DFT results

As measured, InP (F-43m) has a refractive index of 3.45 (zincblende, 298 K).
Q: What does r²SCAN give for ZB indium monophosphide (structure relaxed with r2SCAN+rVV10) (remark: of the electrons alone, at long wavelengths)?
A: The real part of the refractive index is 3.10 and the linear birefringence is 0.000.

Experimentally, GeS (Pnma) has a refractive index of 3.48 (at 589 nm).
Q: What does HSE06 give for orthorhombic GeS (space group Pnma) (remark: of the electrons alone, at long wavelengths)?
A: The real part of the refractive index is 3.03 and the linear birefringence is 0.160.

Experiment gives MgTiO3 (R-3) a refractive index of 2.19 (geikielite (hexagonal), mean index).
Task: estimate the r²SCANh result for geikielite (MgTiO3) (space group R-3) (remark: of the electrons alone, at long wavelengths).
Answer: real part of the refractive index 2.04 and linear birefringence 0.245

Q: What does GGA-PBE give for strontium yttrium tantalate (space group P2<sub>1</sub>/c, No. 14) (remark: of the electrons alone, at long wavelengths)?
A: The real part of the refractive index is 2.09 and the linear birefringence is 0.0112.

Experimentally, Bi4Ge3O12 (I-43d) has a refractive index of 2.15 (quoted scintillator value).
Task: estimate the r²SCANh result for eulytite-type bismuth orthogermanate (remark: of the electrons alone, at long wavelengths).
Answer: real part of the refractive index 1.99 and linear birefringence 0.000

In the lab, ZnF2 (P42/mnm) shows a refractive index of 1.497 (rutile, single crystal).
Task: estimate the r²SCAN result for rutile zinc(II) fluoride (remark: of the electrons alone, at long wavelengths).
Answer: real part of the refractive index 1.55 and linear birefringence 0.0317

Task: estimate the HSE06 result for NaBa<sub>4</sub>Sb<sub>3</sub>O<sub>12</sub> (space group Im-3m, No. 229) (remark: of the electrons alone, at long wavelengths).
Answer: real part of the refractive index 1.95 and linear birefringence 0.000

Experiment gives Na3AlF6 (P21/c) a refractive index of 1.33 (cryolite, single crystal, at 589 nm, mean refractive index) and a size of the birefringence of 0.001 (cryolite, monoclinic, at 589 nm, maximum birefringence).
Task: estimate the r²SCAN result for trisodium hexafluoroaluminate (space group P2<sub>1</sub>/c, No. 14) (remark: of the electrons alone, at long wavelengths).
Answer: real part of the refractive index 1.35 and linear birefringence 0.00157

In experiments on BiVO4 (phase not stated), the refractive index is 2.45 (single crystal, at 670 nm, mean refractive index).
Task: estimate the GGA-PBE result for tetragonal scheelite bismuth orthovanadate (remark: of the electrons alone, at long wavelengths).
Answer: real part of the refractive index 2.64 and linear birefringence 0.216

In experiments on BaMgF4 (Cmc21), the refractive index is 1.4742 (single crystal, at 532 nm, greatest principal value, 298 K).
Task: estimate the r²SCAN result for barium magnesium tetrafluoride (space group Cmc2<sub>1</sub>, No. 36) (crystal structure from r2SCAN with D4 dispersion) (remark: of the electrons alone, at long wavelengths).
Answer: real part of the refractive index 1.49 and linear birefringence 0.0274

Task: estimate the GGA-PBE result for LiNb3O8 (space group P21/c) (remark: of the electrons alone, at long wavelengths).
Answer: real part of the refractive index 2.35 and linear birefringence 0.123

When CdCr2S4 (Fd-3m) is measured, the refractive index is 2.97 (spinel, at 1500 nm, 298 K, ellipsometry).
Q: What does HSE06 give for spinel CdCr2S4 (space group Fd-3m) (on the r2SCAN+D3 structure) (remark: on the structure from r²SCAN+D3, of the electrons alone, at long wavelengths)?
A: The real part of the refractive index is 2.71 and the linear birefringence is 0.000.